{"formula": "Y3VO6", "sg": "No. 148", "xc": "r²SCAN", "largest spin moment on one atom [μB]": 1.681}
{"formula": "LuCoH3", "sg": "Cmcm", "case": "(100) surface, 3.5 Å film", "xc": "GGA-PBEsol", "largest spin moment on one atom [μB]": 0.763}
{"formula": "Cs2OsO2F4", "sg": "No. 12", "case": "neutral interstitial fluorine (F(i)), 36-atom cell", "xc": "GGA-PBEsol", "remark": "doubtful: differences from other cells or methods may come from unequal k-meshes, smearings or other settings", "largest spin moment on one atom [μB]": 0.170}
{"formula": "PrAsTe", "sg": "Pnma", "xc": "r²SCAN", "largest spin moment on one atom [μB]": 1.895}
{"formula": "NpFe2Si2(100) surface", "sg": "No. 139", "case": "7.8 Å film", "xc": "GGA-PBEsol", "remark": "doubtful: the result may have an error that comes from the set-up or the analysis", "largest spin moment on one atom [μB]": 3.352}
{"formula": "Li2RuBr6", "sg": "No. 148", "xc": "HLE16", "largest spin moment on one atom [μB]": 1.655}
{"formula": "LiVTiSe4", "sg": "Cm", "case": "(010) surface, 3.5 Å film", "xc": "GGA-PBEsol", "largest spin moment on one atom [μB]": 1.253}
{"formula": "Fe3Te4", "sg": "R-3", "xc": "HSE", "remark": "doubtful: the cells may be in different spin or electronic states, so their differences needn't come from the stated change", "largest spin moment on one atom [μB]": 2.981}
{"formula": "BaNi2P2O8", "sg": "No. 148", "measured": "ordered moment 2 μB (for Ni, 4.2 K, neutron diffraction)", "xc": "GAM", "largest spin moment on one atom [μB]": 1.570}
{"formula": "K2CoF2Br2", "sg": "No. 12", "xc": "GGA-PBEsol", "largest spin moment on one atom [μB]": 2.510}
{"formula": "Rb2Mn3Se4", "sg": "No. 72", "xc": "r²SCAN", "remark": "not the ground state", "largest spin moment on one atom [μB]": 4.494}
{"formula": "Mn3Ir", "sg": "Pm-3m", "case": "(111) surface, 6.2 Å film", "xc": "PBEsol+SOC", "remark": "doubtful: the cells may be in different spin or electronic states, so their differences needn't come from the stated change", "largest spin moment on one atom [μB]": 1.765}
{"formula": "Mg5VO6", "sg": "No. 12", "xc": "LDA+U+SOC", "largest spin moment on one atom [μB]": 2.637, "largest orbital moment on one atom, in size [μB]": 0.029}
{"formula": "YFeO3 orthoferrite(100) surface", "case": "11.1 Å film", "xc": "HSE", "remark": "doubtful: the run may have ended in a false, metastable or unconverged electronic or spin state", "largest spin moment on one atom [μB]": 3.876}
{"formula": "TlCrC2O6", "sg": "No. 148", "xc": "r2SCAN+rVV10", "largest spin moment on one atom [μB]": 2.578}
{"formula": "ErIr2Si2", "sg": "I4/mmm", "measured": "ordered moment 8.76 μB (for Er, neutron diffraction and Mössbauer study)", "xc": "r2SCAN+SOC", "largest spin moment on one atom [μB]": 2.693, "largest orbital moment on one atom, in size [μB]": 1.020}